{"formula": "burnt lime", "xc": "vdW-DF2", "bulk elastic modulus [GPa]": 105, "measured": "bulk modulus = 112.5 GPa (rock salt, 298 K, adiabatic, from single-crystal elastic constants, ultrasonic pulse)"}
{"formula": "CaNb2O6", "sg": "Pbcn", "xc": "r2SCAN meta-GGA", "ΔHf [eV per atom]": -3.13, "measured": "formation enthalpy = -3.068 eV/atom (powder, 298.15 K)"}
{"formula": "tetragonal terbium(III) phosphate", "xc": "r2SCAN+D4", "remark": "4f levels left out", "theoretical direct gap Eg^dir [eV]": 6.89}
{"formula": "chalcopyrite silver aluminium diselenide", "sg": "I-42d", "case": "at the r²SCAN equilibrium geometry", "xc": "TASK", "theoretical bandgap energy [eV]": 2.81, "measured": "band gap = 2.7 eV (powder, diffuse reflectance)"}
{"formula": "zinc monoxide", "xc": "HSEsol", "remark": "without LO-TO splitting", "top zone-centre optical mode [cm^-1]": 566, "measured": "highest zone-centre phonon = 552 cm⁻¹ (the silent B1 mode, at 10 K, by inelastic neutron scattering, on a single crystal)"}
{"formula": "Bi2ZnB2O7", "sg": "Pba2", "xc": "r2SCANh", "optical dielectric constant": 4.08}
{"formula": "InGdBa2Se5", "sg": "Cmc2_1", "xc": "revPBE+D3", "ΔHf [eV per atom]": -1.68}
{"formula": "hexagonal close-packed elemental magnesium", "xc": "PET-OMat, harmonic, on a structure that the potential relaxed and DFT didn't", "remark": "without LO-TO splitting", "top zone-centre optical mode [cm^-1]": 246, "measured": "highest zone-centre phonon = 7.23 THz, or 241 cm⁻¹ (hcp, 290 K, Γ3+ mode, from force-constant fit to measured phonon data)"}
{"formula": "tin niobate", "sg": "C2/c", "case": "at the r²SCAN equilibrium geometry", "xc": "DD-RSH-CAM with spin-orbit coupling", "theoretical direct gap Eg^dir [eV]": 2.98}
{"formula": "karrooite (magnesium dititanate)", "xc": "MS2", "single-crystal elastic constant C33 [GPa]": 268, "single-crystal elastic constant C44 [GPa]": 81.0, "single-crystal elastic constant C66 [GPa]": 54.0}
{"formula": "perovskite potassium metatantalate", "xc": "DFT (PBEsol)", "theoretical direct gap Eg^dir [eV]": 2.74, "measured": "smallest direct gap = 4.35 eV (single crystal, spectroscopic ellipsometry)"}
{"formula": "titanium(II) bromide", "sg": "P-3m1", "xc": "AM05", "remark": "it relaxed far from the starting structure", "spin magnetic moment of Ti [μB]": 0.00}
{"formula": "zincospiroffite (Zn2Te3O8)", "xc": "DFT-LDA", "optical dielectric constant": 4.66}
{"formula": "Ba6SbB3S12", "sg": "P2_1/c", "xc": "r2SCAN+D3", "theoretical direct gap Eg^dir [eV]": 2.84}
{"formula": "Cs2Sb", "sg": "Pnma", "xc": "vdW-DF3-opt2", "ΔHf [eV per atom]": -0.49}
{"formula": "orthorhombic strontium bismuth niobium oxide", "case": "at the r²SCAN equilibrium geometry", "xc": "PBEsol-1/2", "theoretical direct gap Eg^dir [eV]": 4.23, "measured": "band gap = 3.43 eV (powder, UV-visible absorption edge)"}
{"formula": "rutile MgF2", "sg": "P42/mnm", "xc": "HSE06+D3", "theoretical bandgap energy [eV]": 9.56, "measured": "band gap = 12.4 eV (reflectance)"}
{"formula": "tetragonal Fe2B", "sg": "I4/mcm", "xc": "r2SCAN meta-GGA", "cohesive energy (Ec) [eV per atom]": 5.41}
{"formula": "Mn2BiO5", "sg": "Pbam", "xc": "PBE+D3", "bulk elastic modulus [GPa]": 146, "measured": "bulk modulus = 138 GPa (synchrotron powder XRD in diamond anvil cell)"}
{"formula": "InNaSe2", "sg": "R-3m", "xc": "HSE06 hybrid DFT", "lattice constant a [Å]": 3.990, "lattice parameter c [Å]": 21.006, "measured": "a = 3.972, c = 20.89 Å (powder, X-ray diffraction)"}
{"formula": "orthorhombic Zn2BaAs2", "case": "at the r²SCAN equilibrium geometry", "xc": "HSE06 hybrid DFT", "theoretical direct gap Eg^dir [eV]": 0.78}
{"formula": "rock-salt PbSe", "sg": "Fm-3m", "case": "on the r2SCAN+rVV10 structure", "xc": "r2SCAN+rVV10 with independent particles and r2SCAN+rVV10's gap", "optical dielectric constant": 17.7, "measured": "electronic permittivity = 24 (cubic)"}
{"formula": "FeB-type PtY", "xc": "PET-OMATPES (a learned potential that was trained on r2SCAN), at its own relaxed structure and not DFT's", "cell volume per atom [Å3/atom]": 22.1}
{"formula": "CrSc3O6", "sg": "R-3", "xc": "PBEsol, harmonic, on the crystal relaxed again in that", "highest Γ phonon frequency (with NAC) [cm^-1]": 710}
{"formula": "Co2Si", "sg": "Pnma", "xc": "DFT (PBEsol)", "spin magnetic moment of Co [μB]": 0.29}
{"formula": "GaPd2", "sg": "Pnma", "xc": "vdW-DF-cx", "ΔHf [eV per atom]": -0.65, "measured": "formation enthalpy = -193 kJ/mol (give or take 0.021, by high-temperature direct synthesis calorimetry)"}
{"formula": "CrF2", "sg": "P21/c", "xc": "MS2", "lattice constant a [Å]": 3.664, "lattice constant b [Å]": 4.626, "lattice parameter c [Å]": 5.483, "beta [deg]": 121.31, "measured": "a = 3.513, b = 4.713, c = 5.565 Å (293 K, powder XRD, on the paper's own axes)"}
{"formula": "ZnYCsSe3", "sg": "Cmcm", "xc": "RPBE", "theoretical direct gap Eg^dir [eV]": 2.23, "measured": "band gap = 2.29 eV ((001) face, optical)"}
{"formula": "CsCl-type thallium monobromide", "sg": "Pm-3m", "xc": "r2SCAN+D3", "theoretical bandgap energy [eV]": 2.26, "measured": "band gap = 2.7 eV"}
{"formula": "elemental erbium", "sg": "P6_3/mmc", "xc": "DFT-LDA", "bulk elastic modulus [GPa]": 48, "measured": "bulk modulus = 44.4 GPa (hexagonal)"}
{"formula": "CePO4", "sg": "P21/c", "xc": "r2SCANh", "modulus of elasticity in shear (isotropic) [GPa]": 56.6, "tensile modulus (isotropic) [GPa]": 147, "effective isotropic Poisson ratio": 0.298, "single-crystal elastic constant C11 [GPa]": 261, "single-crystal elastic constant C12 [GPa]": 75.4, "single-crystal elastic constant C13 [GPa]": 74.2, "measured": "shear modulus = 58 GPa (polycrystal), Young's modulus = 150 GPa (polycrystal)"}
{"formula": "sodium monoxide", "sg": "Fm-3m", "xc": "BLYP", "ΔHf [eV per atom]": -1.37, "measured": "formation enthalpy = -414.22 kJ/mol (298.15 K)"}